First-principles data

r²SCAN run on Cd₅ZnS₃Se₃ (space group R3, no. 146), neutral V_Se (site 1 of 3), 24-atom supercell finished: theoretical largest energy gap near the Fermi level = 1.464 eV, theoretical energy of the lowest unoccupied state relative to the highest occupied state = 1.464 eV
HSE run on GaAl₅As₅Sb (space group P3m1, no. 156), Se_Sb, 1-in-4 replacement finished: theoretical largest energy gap near the Fermi level = 1.352 eV, theoretical energy of the lowest unoccupied state relative to the highest occupied state = 0.000 eV
DFT-LDA run on HgZnTe2 (space group P1), neutral Te vacancy (site 5 of 6), 24-atom cell finished: theoretical largest energy gap near the Fermi level = 0.489 eV, theoretical energy of the lowest unoccupied state relative to the highest occupied state = 0.489 eV
GGA-PBEsol run on In2Ga6P7As (space group R3m), Si substituting for Ga (site 5 of 6), 1 in 18 (remark: doubtful) finished: theoretical largest energy gap near the Fermi level = 0.267 eV
GGA-PBEsol run on Ga₆Al₂As₃Sb₅ (space group Pm, no. 6) finished: theoretical largest energy gap near the Fermi level = 0.200 eV, theoretical energy of the lowest unoccupied state relative to the highest occupied state = 0.200 eV
SCAN run on barium zirconium tin oxide Ba₂ZrSnO₆ (space group Fm3̄m, no. 225), neutral Zr_Sn, 40-atom supercell finished: theoretical largest energy gap near the Fermi level = 4.428 eV, theoretical energy of the lowest unoccupied state relative to the highest occupied state = 4.428 eV; vs measured: undoped BaZr0.5Sn0.5O3 (alloy, Pm-3m): band gap = 4.2 eV (UV-vis diffuse reflectance at room temperature)
r²SCAN run on titanium ruthenium antimonide Ti₂Ru₃Sb₂ (space group R3m, no. 160), neutral V_Ru (site 2 of 3), 28-atom supercell finished: theoretical largest energy gap near the Fermi level = 0.260 eV, theoretical energy of the lowest unoccupied state relative to the highest occupied state = 0.000 eV
r²SCAN+D3(BJ) run on silver cadmium gallium telluride AgCd₂GaTe₄ (space group I4̄2m, no. 121), Al_Ga, 1-in-4 replacement finished: theoretical largest energy gap near the Fermi level = 1.086 eV, theoretical energy of the lowest unoccupied state relative to the highest occupied state = 1.086 eV
r²SCAN-L run on Cd₅Zn₂S₆Se (space group R3m, no. 160) finished: theoretical largest energy gap near the Fermi level = 1.370 eV, theoretical energy of the lowest unoccupied state relative to the highest occupied state = 1.370 eV
HSE run on Ga₃PAsSb (space group Pmn2₁, no. 31), neutral As_P, 24-atom supercell finished: theoretical largest energy gap near the Fermi level = 0.917 eV, theoretical energy of the lowest unoccupied state relative to the highest occupied state = 0.917 eV
r²SCAN run on Ge3SSeTe (space group P1), neutral Te vacancy (site 2 of 2), 36-atom cell finished: theoretical largest energy gap near the Fermi level = 0.365 eV, theoretical energy of the lowest unoccupied state relative to the highest occupied state = 0.365 eV
HSE run on cadmium diphosphide (space group Pna2₁, no. 33), Au_Cd, 1-in-8 replacement finished: theoretical largest energy gap near the Fermi level = 1.855 eV, theoretical energy of the lowest unoccupied state relative to the highest occupied state = 0.000 eV; vs measured: undoped CdP2 (P43212): band gap = 2.02 eV (single crystal, 293 K)